B2 AuEr / HSEsol / cell length a 3.515 Å; vs measured: a = 3.527 Å (diffraction)